Calculated properties

Zr2MgIn (I4/mmm, #139) / PBEsol / ρ × λ (directional average): 11.60 10⁻¹⁶ Ω m² / basal-plane resistivity scaling figure of merit (ρ0λ): 9.332 10⁻¹⁶ Ω m² / ρλ product along [001]: 22.55 10⁻¹⁶ Ω m² / ν (Hill average): 0.314 / polycrystalline longitudinal sound velocity: 4.671 km s⁻¹ / aggregate shear-wave velocity VS: 2.432 km s⁻¹
Hf2ZrC2 (R-3m) / LDA / V/N: 14 Å^3/atom
1T-GeI2, (0001) in-plane biaxial strain of -0.75% / rVV10 / ΔE vs. the undeformed cell: 0.577 meV atom⁻¹ / average in-plane stress (σxx + σyy)/2 (tensile > 0): -0.343 GPa
Ti2Mo2C3 (C2/m, #12) / r²SCAN / V/N: 11 Å^3/atom
ordered InAs0.5P0.5 (P4/mmm, #123) / PBEsol / DOS within ~0.4 eV of EF: 0.496 states/eV per atom / maximum phonon frequency at Γ (simulation cell): 219.3 cm⁻¹ / mixing energy relative to InP and InAs in the Fm-3m structure: 12.63 meV atom⁻¹
ordered Al2S2Te0.5Se0.5 (Imm2, #44) / r2SCAN+D4 / relative permittivity εr (electronic contribution, averaged over directions): 4.759 / n_avg (long-wavelength limit, mean over directions): 2.182
GeSe (P4/nmm), on the lattice of GeS / rVV10 / calculated bandgap: 0.0 eV [experiment: unstrained GeSe (orthorhombic, Pnma): band gap 1.1 eV (indirect)]
VAuGa (P-62m, #189), same cell size and shape as VIrGa / BEEF-vdW / magnetic moment: 0.5 μ_B/atom
Sr3SSe2 (P-3m1, #164) / r²SCAN / average electron effective mass: 0.40 m_0
BeZn2PbTe4 (P-42m) / LDA / ΔHf: -0.2 eV atom⁻¹
Ag2CdGeSeSTe2 (Cm, #8) / PBEsol / lowest zone-center optical phonon frequency (negative if imaginary): 22.04 cm⁻¹
ordered Hg0.5Cd0.5C2N2S2 (I-4, #82), +1.5% strain applied along the [100] axis / r²SCAN / mass per unit volume: 3.151 g/cm3 / ⟨dNN⟩: 1.476 Å / minimum first-shell distance around N: 1.166 Å / longest center-to-vertex distance in the N coordination polyhedron: 1.167 Å / mean strain normal to the load axis: -0.604 % [experiment: unstrained Hg0.5Cd0.5C2N2S2 (I-4): density 3.3 g/cm³ (single crystal, measured density)]
InAl2PAs2 (Imm2, #44) / r²SCAN / unit cell dimension a: 4.068 Å / unit-cell parameter b: 12.15 Å / cell length c: 5.751 Å / mass per unit volume: 4.084 g/cm3 / ⟨dNN⟩: 2.425 Å / minimum first-shell distance around Al: 2.363 Å
KLaSeTe (R3m) / TASK / direction-averaged hole mass mh (harmonic mean): 0.757 m_0
Zr4SeS (P-6m2) / PET-MAD-S 1.6 (machine-learned potential) / elastic stiffness constant C44: 60.58 GPa / ν (Hill average): 0.313 / polycrystalline longitudinal sound velocity: 5.141 km s⁻¹ / aggregate shear-wave velocity VS: 2.683 km s⁻¹ / Debye temperature (elastic): 322.9 K
KNO3 (R3m, #160) / r2SCAN+D3(BJ) / V/N: 14 Å^3/atom [experiment: volume 15.92 Å³/atom (diffraction)]
B2 RuZr (Pm-3m) / rev-vdW-DF2 / V/N: 17 Å^3/atom [experiment: volume 17.16 Å³/atom (diffraction)]
MoSnS2Te2 (C2, #5) / B3LYP / calculated smallest direct gap: 1.651 eV
Li2SiSSe2 (Cmc21, #36), same cell size and shape as Li2GeSSe2 / PBEsol+D3 / calculated bandgap: 2.3 eV
ordered Ge0.5Sn0.5O2 (Cc, #9) / r²SCAN / V/N: 19 Å^3/atom
IrIn6 (P4/mmm, #123), -3% biaxial strain in (001), no Poisson relaxation / r²SCAN (remark: without LO-TO splitting) / highest-frequency Γ mode without LO–TO splitting: 179 cm⁻¹
KPbTlBr6 (P312, #149) / r²SCAN / V/N: 38 Å^3/atom
Sc2InN (R-3m, #166) / WC / DOS within ~0.2 eV of EF: 0.526 states/eV per atom / average electron speed at the Fermi level: 4.508 10⁵ m/s
AlRhH6 (R-3m, #166) / HSE06 / DOS within ~0.2 eV of EF: 0.084 states/eV per atom